Computed values

- CaGaIn (P63/mmc, No. 194): DFT-PBEsol atomic volume 23 Å³ per atom
- MgTi2O4 spinel (Fd-3m, No. 227), -1.2% strain applied along the [111] axis: GFN1-xTB (tight binding) atomic volume 9 Å³ per atom
- PdCu4 (Immm, No. 71): BEEF-vdW atomic volume 13 Å³ per atom [experimental value: PdCu4 (P42/m): volume = 12.44 Å³/atom (diffraction)]
- Mo6AgSe8 (R-3): PET-OMat-S (machine-learned potential) atomic volume 21 Å³ per atom
- HfSi5N8 (F-43m, No. 216): GFN1-xTB (tight binding) atomic volume 10 Å³ per atom
- Zr4Ru2NiGa (R-3m, No. 166), +0.8% strain applied along the [0001] axis: DFT-PBEsol atomic volume 17 Å³ per atom
- C18H10Cl2 (P-1, No. 2), at 2 GPa: r2SCAN+D3(BJ) atomic volume 9 Å³ per atom [experimental value: C18H10Cl2 (P-1) at ambient pressure: volume = 10.80 Å³/atom (293 K, diffraction)]
- ordered Ga0.875Al0.125Te0.375Se0.625 (P3m1, No. 156): HSE06+D3 atomic volume 27 Å³ per atom
- lithium tetrathiophosphate (Li3PS4) (I-42m, No. 121): DFT-r2SCAN atomic volume 19 Å³ per atom
- Ba3SrTaNbO9 (P3m1, No. 156), (0001)-plane biaxial strain: +1%: DFT-PBEsol atomic volume 16 Å³ per atom
- FeMn3Ni3 (R3m, No. 160), -1.6% strain applied along the [0001] axis: DFT-r2SCAN atomic volume 10 Å³ per atom
- Ni2RuTaO6 (R3): DFT-PBEsol atomic volume 10 Å³ per atom
- YTiVIr2 (I-4m2): PET-OMAD-S (machine-learned potential) atomic volume 18 Å³ per atom
- TiPo (P63/mmc, No. 194): PET-MAD-S 1.6 (machine-learned potential) atomic volume 24 Å³ per atom [experimental value: volume = 22.66 Å³/atom (diffraction)]
- C17H22B10 (P-1, No. 2), at 0.5 GPa: optPBE-vdW atomic volume 9 Å³ per atom [experimental value: C17H22B10 (P-1) at ambient pressure: volume = 9.63 Å³/atom (293 K, diffraction)]
- C15 Laves phase TaV2: PET-OMat-S (machine-learned potential) atomic volume 15 Å³ per atom [experimental value: volume = 15.29 Å³/atom (diffraction)]